Q: What does r²SCAN give for tetragonal ZrPd₅Ga₂ (space group I4/mmm)?
A: The formation energy per atom is -0.7 eV per atom.

Task: estimate the r2SCAN+rVV10 result for monoclinic Na₃Bi₂ScSe₆ (space group C2/m).
Answer: formation energy per atom -1.2 eV per atom

Task: estimate the r²SCAN result for KH2F3 (space group C2/c).
Answer: formation energy per atom -2.2 eV per atom
Measurements on KH2F3 (P212121) find a formation enthalpy of -1256 kJ/mol (298.15 K, National Bureau of Standards evaluated thermochemical data).

Task: estimate the r2SCAN+U result for MnHf4(PO4)6 (space group R-3).
Answer: formation energy per atom -3.0 eV per atom